DFT results

ZrAl3-type Pd₃In, under uniaxial strain of +2% in the [001] direction, other dimensions fixed by r2SCAN -> average nearest-neighbor distance ⟨dNN⟩ 2.818 Å, shortest In–neighbor distance in the first coordination shell 2.824 Å, maximum first-shell In–neighbour separation r_max 2.890 Å
NaAlTe2 (I-42d) by PBEsol -> formation energy per atom -0.63 eV/atom
trigonal CsRb₂At₃ (#164), (0001) in-plane biaxial strain of -0.5% by PBEsol -> strain energy Es 0.091 meV per atom, average of the two in-plane principal stresses (tension taken as positive) -0.050 GPa
rhombohedral NaRhSe₂ (#166), in the NaRhS₂ lattice by HISS -> calculated band gap 1.91 eV
monoclinic Zn₃PdAg (#15), under 5 GPa by PBEsol -> average volume per atom 13.9 Å^3/atom
ZnO (F-43m), +2.4% uniaxial strain along [001] by PBEsol -> lowest optical phonon frequency at Γ (imaginary shown as negative) 376.4 cm-1
orthorhombic CaF₂ (#62) by PBEsol+D3 -> calculated lowest direct bandgap 7.849 eV [experiment: CaF2 (Fm-3m): smallest direct gap = 12.1 eV (far-UV reflectance)]
rhombohedral VFe₄AlPb₂ (#166) by r2SCAN -> lowest optical phonon frequency at Γ (imaginary shown as negative) 90.89 cm-1
AuBiOTe (Cmme) by HSE06 -> formation energy per atom -0.48 eV/atom
tetragonal La₂RhGa (#123) by HSE06 (remark: doubtful: it includes the strain energy of another functional's geometry) -> formation energy per atom -0.68 eV/atom
tetragonal IrCu (#129) by r2SCAN -> c13 193.6 GPa, c33 251.0 GPa, c44 144.7 GPa, polycrystalline Poisson's ratio ν (Hill average) 0.297, isotropic aggregate VP 4.859 km s⁻¹, speed of sound (shear waves, polycrystal) 2.610 km s⁻¹
TeSeO6 (R-3) by LDA -> formation energy per atom -0.84 eV/atom
triclinic BaAlGaO₄ (#1) by PBEsol -> mean nearest-neighbour (NN) distance of gallium for a coordination number of 4 1.841 Å
CaMgPH (R-3m), -1% biaxial strain in the (11-20) plane by HSE03 -> calculated band gap 1.84 eV
V4AuSiC2 (P-6m2) by PBEsol (remark: doubtful: the average over energy may be far from the value at the Fermi level itself, and can even change the other way) -> DOS within ~0.2 eV of EF 0.646 states/eV per atom
tetragonal SrAuSn₃ (#107) by PBEsol -> ρ(300 K) 31.4 μΩ cm
tetragonal MgZn₂O₃ (#139), (001) in-plane biaxial strain of +1.6% by r2SCAN -> strain along the (001) plane normal -1.487 %
tetragonal SrRu₂GeAs (#107) by HISS -> DOS within ~0.2 eV of EF 0.324 states/eV per atom
M'-LuTaO₄ (#13), (100) in-plane biaxial strain of -2.4% by optB88-vdW -> calculated lowest direct bandgap 4.303 eV
tetragonal RuCo₃Al₄ (#123) by r2SCAN -> average volume per atom 11.8 Å^3/atom
Hf2SSe2Te (P3m1) by r²SCAN+rVV10 -> DOS within ~0.2 eV of EF 0.130 states/eV per atom
trigonal ScAlWO₆ (#163) by PBEsol -> lowest optical phonon frequency at Γ (imaginary shown as negative) 46.27 cm-1, mean clamped-ion dielectric constant 5.395, static refractive index n(0) averaged over directions 2.323, birefringence n∥ − n⊥ relative to the optic axis -0.240
rhombohedral AuBiS₂ (#166), (0001) in-plane biaxial strain of -1.5% by GW (G₀W₀@HSE06) -> calculated band gap 1.55 eV
trigonal MoNb₂AlC₂ (#156) by PET-OMat-S (machine-learned potential) -> average volume per atom 13.3 Å^3/atom
rhombohedral CaHfO₃ (#148) by r2SCAN (remark: without LO-TO splitting) -> highest-frequency Γ mode without LO–TO splitting 666 cm-1
tetragonal TiZnIn₂ (#123) by HSE06 -> average volume per atom 18.6 Å^3/atom
orthorhombic MgZn₄S₃Te₂ (#44) by HSE06 -> calculated lowest direct bandgap 2.107 eV
ScAlRh2 (Fm-3m), on the lattice of ScZrRh2 by rev-vdW-DF2 -> DOS within ~0.2 eV of EF 0.295 states/eV per atom, ⟨vF⟩ 3.691 10⁵ m/s
tetragonal Sr₂GeTe₂F₂ (#115) by r2SCAN -> electron effective mass 0.29 m₀
trigonal Ga₄B₂As₅Sb (#156) by PET-MAD-S 1.6 (machine-learned potential) -> Hill shear modulus 53.87 GPa, Hill Young's modulus EH 131.2 GPa, c11 150.4 GPa, c12 46.18 GPa, c13 27.51 GPa, c33 194.3 GPa
orthorhombic Hf₂VN₃ (#71) by PBEsol -> lowest optical phonon frequency at Γ (imaginary shown as negative) 109.9 cm-1
FeB-type TiSi (#62), strained +3.38% in shear between [100] and [010] by CHGNet 0.3.0 (machine-learned potential) (remark: without LO-TO splitting) -> highest-frequency Γ mode without LO–TO splitting 364 cm-1